Calculated properties

We ran MACE-MPA-0 (machine-learned potential) on Ti4IrAu (space group P4/mmm) and found that its cell volume per atom is 16.2 Å³/atom.
We ran HSE06+D3 on Mg2BrI3 (space group Pm) and found that its cell volume per atom is 33.5 Å³/atom.
We ran MACE-MPA-0 (machine-learned potential) on ScNi8P2 (scandium nickel phosphide) (space group C2/m) and found that its cell volume per atom is 11.9 Å³/atom.
We ran Stillinger-Weber (force field) on Hg6Cd2SeS3Te4 (space group Pm) and found that its cell volume per atom is 29.5 Å³/atom.
We ran MACE-MPA-0 (machine-learned potential) on WPtNi2 intermetallic (space group I-4m2) and found that its cell volume per atom is 13.3 Å³/atom.
We ran DFT-r2SCAN on V5Se2S2 (space group C2/m) and found that its cell volume per atom is 14.9 Å³/atom.
We ran DFT-PBEsol on Cs2K2CdP2 (cesium potassium cadmium phosphide) (space group R-3m) and found that its cell volume per atom is 39.4 Å³/atom.
We ran vdW-DF-C09 on NaO (sodium oxide) (space group Immm) and found that its cell volume per atom is 13.3 Å³/atom. Experiment gives NaO (P-62m) a volume of 12.40 Å³/atom (diffraction).
We ran MACE-MPA-0 (machine-learned potential) on MoNi2Al intermetallic (space group P4/mmm) and found that its cell volume per atom is 12.5 Å³/atom.
When Ba3SiCl2 (space group Immm) is calculated with PET-OMAD-S+D3(BJ) (machine-learned potential), the cell volume per atom is 32.5 Å³/atom.
We ran DFT-r2SCAN on RhPtCu4 intermetallic (space group P4/mmm) and found that its cell volume per atom is 12.6 Å³/atom.
When Mg2GaSbN4 (space group Pmc21) is calculated with optPBE-vdW, the cell volume per atom is 13.4 Å³/atom.
We ran SevenNet-0 (machine-learned potential) on OsTlO3 (osmium thallium oxide) (space group R-3) (remark: doubtful: it relaxed to a cell whose proportions differ from the given one's by over 8%) and found that its cell volume per atom is 19.6 Å³/atom.
When Zn4CdS4Se (space group I-4) is calculated with DFT-PBEsol, the cell volume per atom is 20.8 Å³/atom.
When UBi intermetallic (space group Fm-3m) is calculated with DFT (LDA), the cell volume per atom is 29.6 Å³/atom. When it is measured, the volume is 32.22 Å³/atom (diffraction).
We ran SevenNet-l3i5 (machine-learned potential) on Ti3Pd3Ge2Si (space group P-62m) and found that its cell volume per atom is 15.5 Å³/atom.
We ran DFT-r2SCAN on CuAgIn2Te4 (copper silver indium telluride) (space group Pm) and found that its cell volume per atom is 32.1 Å³/atom.
When InAlNSb (space group P3m1) is calculated with DFT-PBEsol, the cell volume per atom is 21.4 Å³/atom.
When BaRu2O8 (barium ruthenium oxide) (space group C2/m) is calculated with DFT-r2SCAN, the cell volume per atom is 16.4 Å³/atom.
We ran rVV10 on Zr2TiSnTe8 (zirconium titanium tin telluride) (space group P2/m) and found that its cell volume per atom is 31.7 Å³/atom.
When InAl2B2As5 (space group Cm) is calculated with DFT-PBEsol, the cell volume per atom is 19.6 Å³/atom.
When Sn3Te (space group P4/mmm) is calculated with DFT-r2SCAN, the cell volume per atom is 30.0 Å³/atom.
When RuNi2Cu2Al5 intermetallic (space group P4/mmm) is calculated with DFT-PBEsol, the cell volume per atom is 12.5 Å³/atom.
When RhPt2Cu4Ni intermetallic (space group I4/mmm) is calculated with DFT-PBEsol, the cell volume per atom is 12.5 Å³/atom.